Calculations on wurtzite cadmium monosulfide (based on the r²SCAN-rVV10 crystal structure) with G₀W₀@r2SCAN, plus r2SCAN's shift by spin-orbit coupling yield a calculated bandgap of 2.47 eV. Measurements on it find a band gap of 2.5 eV (wurtzite).
With r2SCAN, we obtain for selenium(IV) chloride (SeCl4) (C2/c) an atomic volume of 28.8 Å³/atom. In the lab, it shows a volume of 27.18 Å³/atom (diffraction).